Simulation summary

Formula  Space group  System  Theory  V/N [Å³ per atom]  measured
AuBa2N  Cmcm  -  MS-B86bl  28  -
Hf2N2Se  P-3m1  -  PBEsol  15  -
Al4CoIr2  C2/m  -  PBEsol  14  -
GaInTe2  I4/mcm  -  PET-MAD-S 1.6 (machine-learned potential)  31  -
Sn5S2SeTe2  R-3m  -  PET-OMAD-S (machine-learned potential)  27  -
Na2O4Pt3  Immm  -  PBEsol  13  -
AgCuF6  P312  -  LDA  11  -
α-magnesium pyrovanadate  P21/c  -3% uniaxial deformation along [010]  HSE06  12  unstrained Mg2V2O7 (P21/c): volume = 11.74 Å³/atom (diffraction)
O2SnZn  Imma  -  optB88-vdW  18  -
BaCl6Pd  R-3m  -  PET-OMat-S+D3(BJ) (machine-learned potential)  25  -
Be3HgSe7Zn3  R3m  -  HSE06  21  -
In2SbAs  P-4m2  +1% uniaxial strain along [110]  PBEsol  31  -